First-principles data

## Ga4As2PSb in #82
DFT-PBEsol results
remark: without LO-TO splitting
maximum zone-center phonon frequency (no LO-TO splitting): 334 1/cm

## C15 NbCr2, ε_[001] = +1.6%, uniaxial
DFT-PBEsol results
remark: without LO-TO splitting
maximum zone-center phonon frequency (no LO-TO splitting): 413 1/cm

## ZrS3 in P21/m, -1% uniaxial strain along [100]
rVV10 results
remark: without LO-TO splitting
maximum zone-center phonon frequency (no LO-TO splitting): 496 1/cm
observed: unstrained ZrS3 (monoclinic ZrS3 type, P21/m): highest zone-centre phonon = 527 cm⁻¹ (Raman spectroscopy)

## Li2Ba2ZrS5 (lithium barium zirconium sulfide) in #12, biaxially strained by +1% in the (001) plane
DFT-r2SCAN results
remark: without LO-TO splitting
maximum zone-center phonon frequency (no LO-TO splitting): 447 1/cm